Fe2Te4O11 (P21/c): theory against experiment

Volume
- calculated, r2SCAN+U: 14.47 Å³/atom
- experiment: 14.27 Å³/atom (diffraction)